DFT results

Within SevenNet-l3i5 (machine-learned potential), rhombohedral Cd1 F6 Pb1 [R-3] (remark: without LO-TO splitting) is found to have a top optical phonon of 494 cm⁻¹.
cubic Ge1 Mg1 Zn1 [F-43m] was studied in HSE06 (remark: without LO-TO splitting), where its top optical phonon equals 228 cm⁻¹.
Within MACE-MPA-0 (machine-learned potential), tetragonal Cu1 Hf1 Pt2 [P4/mmm] (remark: without LO-TO splitting) is found to have a top optical phonon of 175 cm⁻¹.
PbSnSe2 [P4/mmm] (-0.8% biaxial strain in the (001) plane) was studied in PET-OMAD-S (machine-learned potential) (remark: without LO-TO splitting), where its top optical phonon equals 92 cm⁻¹.
double perovskite LiBa2O6I was studied in PBEsol (remark: without LO-TO splitting), where its top optical phonon equals 681 cm⁻¹.
Within PBEsol, rhombohedral Ge2 S3 Se1 Sn2 [R3m] (remark: without LO-TO splitting) is found to have a top optical phonon of 244 cm⁻¹.
Within PBEsol, BeZnGeSiAs4 [I-4] (remark: without LO-TO splitting) is found to have a top optical phonon of 509 cm⁻¹.
tetragonal Al2 La1 Pt2 [P4/mmm] was studied in HSE06 (remark: without LO-TO splitting), where its top optical phonon equals 352 cm⁻¹.
Within PBEsol, orthorhombic Fe1 Mo3 V4 [Fmmm] (remark: without LO-TO splitting) is found to have a top optical phonon of 320 cm⁻¹.
hexagonal Al1 Ti5 [P-6m2] (under 10 GPa) was studied in PBEsol (remark: without LO-TO splitting), where its top optical phonon equals 367 cm⁻¹.
Within r²SCAN, zinc-blende BeSe [F-43m] (at 20 GPa) (remark: without LO-TO splitting) is found to have a top optical phonon of 632 cm⁻¹. Experiment gives BeSe (F-43m) a highest zone-centre phonon of 501 cm⁻¹ (film, Raman scattering).
trigonal Al1 In5 P6 [P3m1] was studied in PET-MAD-S 1.6 (machine-learned potential) (remark: without LO-TO splitting), where its top optical phonon equals 436 cm⁻¹.
SrCdSSe [R3m] was studied in PET-OMat-S+D3(BJ) (machine-learned potential) (remark: without LO-TO splitting), where its top optical phonon equals 219 cm⁻¹.
Within r²SCAN, tetragonal Cd1 K2 O4 Zr1 [I-4] (remark: without LO-TO splitting) is found to have a top optical phonon of 718 cm⁻¹.
Within PBEsol, tetragonal Cd1 N2 Si1 [I-42d] (remark: without LO-TO splitting) is found to have a top optical phonon of 896 cm⁻¹.
monoclinic Ca2 Cu4 O3 Se1 [Cm] was studied in PBEsol (remark: without LO-TO splitting), where its top optical phonon equals 431 cm⁻¹.
Within rVV10, trigonal Hf1 S3 Se7 Zr4 [P3m1] (under uniaxial strain of +2% in the [11-20] direction) (remark: without LO-TO splitting) is found to have a top optical phonon of 299 cm⁻¹.
hexagonal At2 H1 Lu1 [P6_3/mmc] (under 2 GPa) was studied in r2SCAN+D3(BJ) (remark: without LO-TO splitting), where its top optical phonon equals 883 cm⁻¹.
Within PBEsol, rutile tin dioxide [P4_2/mnm] (biaxially strained by +1.5% in the (100) plane) (remark: without LO-TO splitting) is found to have a top optical phonon of 721 cm⁻¹. Experimentally, unstrained SnO2 (rutile, P42/mnm) has a highest zone-centre phonon of 776 cm⁻¹ (single crystal, B2g, Raman).
Within r²SCAN, rhombohedral Co2 La1 Rh1 [R-3m] (remark: without LO-TO splitting) is found to have a top optical phonon of 249 cm⁻¹.
orthorhombic Fe3 Ni2 Pt1 [Cmmm] was studied in HSE06 (remark: without LO-TO splitting), where its top optical phonon equals 261 cm⁻¹.
c-zirconium(IV) nitride (biaxially strained by +2% in the (001) plane) was studied in PBEsol (remark: without LO-TO splitting), where its top optical phonon equals 644 cm⁻¹.
trigonal Ca2 O3 Sr1 [P-3m1] was studied in r²SCAN (remark: without LO-TO splitting), where its top optical phonon equals 503 cm⁻¹.
Within PBEsol, monoclinic ordered Hf0.5Ti0.5Ge [P2/m] (remark: without LO-TO splitting) is found to have a top optical phonon of 273 cm⁻¹.
rhombohedral Ba2 Cu1 Zn1 [R3m] (under 1.5 GPa) was studied in PBEsol (remark: without LO-TO splitting), where its top optical phonon equals 167 cm⁻¹.
tetragonal Cs1 In1 Se2 [I-4m2] (keeping the CsInTe2 lattice) was studied in SG4 (remark: without LO-TO splitting), where its top optical phonon equals 187 cm⁻¹.
CdHg2SSe2 [Cmc21] was studied in Stillinger-Weber (force field) (remark: without LO-TO splitting), where its top optical phonon equals 352 cm⁻¹.
trigonal Bi1 Cs1 H1 Y1 [P3m1] was studied in PET-MAD-S 1.6 (machine-learned potential) (remark: without LO-TO splitting), where its top optical phonon equals 1275 cm⁻¹.
Within r²SCAN, CuO [P3m1] (remark: without LO-TO splitting) is found to have a top optical phonon of 475 cm⁻¹. Experimentally, CuO (monoclinic tenorite, C2/c) has a highest zone-centre phonon of 633.5 cm⁻¹ (powder, in situ Raman).
Ba3SrTa2O9 [P-3m1] (+1.2% biaxial strain in the (10-10) plane) was studied in HSE06 (remark: without LO-TO splitting), where its top optical phonon equals 840 cm⁻¹.
Within MACE-MPA-0 (machine-learned potential), trigonal ordered PbGe0.75Sn0.25 [P3m1] (remark: without LO-TO splitting) is found to have a top optical phonon of 193 cm⁻¹.
Within r²SCAN, HfSn2O6 [P-31m] (-1.2% uniaxial strain along [0001]) (remark: without LO-TO splitting) is found to have a top optical phonon of 729 cm⁻¹.